Sn4GeS4Se6 (space group Cm, monoclinic), 2D slab, 1 layer thick by HISS → theoretical smallest direct gap 1.570 eV, hole mass (harmonic mean over directions) 0.335 m_e
ZnBe3O4 (space group I-42m, tetragonal), (1 0 0) surface plane, 6.0 Å thin film by r2SCAN → theoretical smallest direct gap 0.695 eV
FeP4, (110) thin film, slab thickness of about 9 Å by HSE12 → theoretical smallest direct gap 2.179 eV
Cd2MgCl6 (space group C2/m, monoclinic), 2D slab, 3L by HSEsol → theoretical smallest direct gap 5.200 eV
AlLiTe2 (space group I-42d, tetragonal), (1 1 0) surface plane, 15.7 Å thin film by LAK → theoretical smallest direct gap 2.653 eV
PtZnLa2O6 (space group R-3, rhombohedral) by r2SCAN → theoretical smallest direct gap 2.202 eV
ordered AlP0.4Sb0.6 (space group I-4m2, tetragonal), (1 0 0) surface plane, 4.2 Å thin film by HSE12s → theoretical smallest direct gap 1.769 eV
IrPTe (space group Pca2_1, orthorhombic) by rev-vdW-DF2 → theoretical smallest direct gap 1.476 eV
Al2InSc2N5 (space group Imm2, orthorhombic), (0 1 0) surface plane, 6.6 Å thin film by HSE06 → theoretical smallest direct gap 2.700 eV
SrZnO2 (space group Pna21), (100) surface, 9.4 Å film by HSE06 → theoretical smallest direct gap 3.241 eV [measured: SrZnO2 (Pnma): band gap 3.95 eV (nanostructure, optical absorption edge)]
In2AlSb3 (space group Imm2) by HSE06 → theoretical smallest direct gap 0.885 eV
MoW3S7Se (space group Pm, monoclinic) by r2SCAN+rVV10 → theoretical smallest direct gap 1.694 eV
Li2O (space group Pnma, orthorhombic), (0 0 1) surface plane, 8.7 Å thin film by HSE06 → theoretical smallest direct gap 3.828 eV
CuSr2O2Br (space group R-3m, rhombohedral), (11-20) surface plane, 6.0 Å thin film by HSEsol → theoretical smallest direct gap 2.792 eV
ScLa3O6 (space group Amm2, orthorhombic), (0 1 0) surface plane, 18.7 Å thin film by HSE12s+SOC → theoretical smallest direct gap 4.125 eV
Zn2Ge3O8, (100) film, about 10 Å thick (on the ordered crystal's own axes), with Mg for the outermost Zn by HSE12s → theoretical smallest direct gap 4.972 eV